Simulation summary

Task: estimate the r2SCAN+rVV10 result for FeRhSb6 (space group C2/m).
Answer: volume 24.4 Å³ per atom

Q: What does DFT-r2SCAN give for ScHf$_2$Sb (space group Cmcm, #63)?
A: The volume is 22.9 Å³ per atom.

Task: estimate the DFT-r2SCAN result for CeCo2Ge2 (space group I4/mmm) (no spin).
Answer: volume 16.0 Å³ per atom

Q: What does r2SCAN+rVV10 give for TlAsSe3 (space group R3m, no. 160)?
A: The volume is 24.7 Å³ per atom.

Task: estimate the DFT-r2SCAN result for Er$_2$CO (space group R-3m, #166).
Answer: volume 14.6 Å³ per atom

Task: estimate the DFT-r2SCAN result for Th$_2$Ir$_5$B$_4$ (space group Fmmm, #69).
Answer: volume 14.3 Å³ per atom

Q: What does DFT-r2SCAN give for NbRh (space group P4/mmm, #123)?
A: The volume is 15.6 Å³ per atom.
In experiments on it, the volume is 15.38 Å³/atom (diffraction).

Q: What does DFT-r2SCAN give for BiGa$_2$S$_4$ (space group P4/nnc, #126)?
A: The volume is 24.9 Å³ per atom.